Task: estimate the isotropic Eliashberg theory in PBEsol result for cubic RhHg$_{2}$ in Fm$\bar{3}$m.
Answer: superconducting transition temperature from isotropic Eliashberg theory 0.0 K

Q: What does r2SCAN+rVV10 give for BaGe3 in P63/mmc?
A: The E$_{f}$ is -0.4 eV atom⁻¹.

Task: estimate the r2SCAN result for monoclinic KCrSnS$_{4}$ in P2/m.
Answer: electron effective mass 0.66 m_e

Task: estimate the HSE06 result for SrNbO2N in Ima2.
Answer: calculated smallest direct gap 1.38 eV, density 5.77 g cm⁻³ and energy above the convex hull of competing phases 17 meV per atom
Experiment gives SrNbO2N (perovskite, I4/mcm) a band gap of 1.8 eV (powder, UV-vis diffuse reflectance spectroscopy).

Task: estimate the r2SCAN result for monoclinic RbBe$_{2}$F$_{5}$ in C2.
Answer: mean atomic volume 15 Å³/atom
In the lab, RbBe2F5 (P1) shows a volume of 14.31 Å³/atom (diffraction).

Task: estimate the PBEsol, from the optical spectrum result for cubic PtAsS in P2$_{1}$3 (wavelength: 633, thickness: 200).
Answer: Drude plasma energy ħω_p 3.38 eV

Task: estimate the anisotropic Eliashberg theory in PBEsol result for cubic Mo$_{3}$Re in Fm$\bar{3}$m.
Answer: anisotropic Eliashberg T$_{c}$ 13.4 K
As measured, Mo3Re (phase not stated) has a superconducting temperature of 10 K.

Task: estimate the anisotropic Eliashberg theory in r2SCAN result for AuCu3-type YSn$_{3}$.
Answer: T$_{c}$ (anisotropic Eliashberg, r2SCAN) 7.6 K